{"compound": "B5C36N5", "space_group": "P3m1", "method": "r²SCAN", "K_0 [GPa]": 143}
{"compound": "VFeO4", "space_group": "Cmcm", "method": "r²SCAN+U", "K_0 [GPa]": 101, "expt.": "VFeO4 (P2/c): bulk modulus 174 GPa (high-pressure powder XRD)"}
{"compound": "Co13Fe2", "space_group": "P-1", "method": "r²SCAN", "K_0 [GPa]": 205}
{"compound": "Ca2V3O8", "space_group": "C2/m", "method": "r²SCAN+U", "K_0 [GPa]": 132}
{"compound": "SnSb2Te4", "space_group": "R-3m", "method": "r²SCAN+rVV10", "K_0 [GPa]": 33, "expt.": "bulk modulus 31.6 GPa (300 K, high-pressure powder XRD)"}
{"compound": "calcite-type CrBO3", "method": "r²SCAN+U", "K_0 [GPa]": 214}
{"compound": "CrF5", "space_group": "Pbcm", "method": "r²SCAN+U+rVV10", "K_0 [GPa]": 18}
{"compound": "HgAg2GeTe4", "space_group": "I-42m", "method": "r²SCAN+D4", "K_0 [GPa]": 45}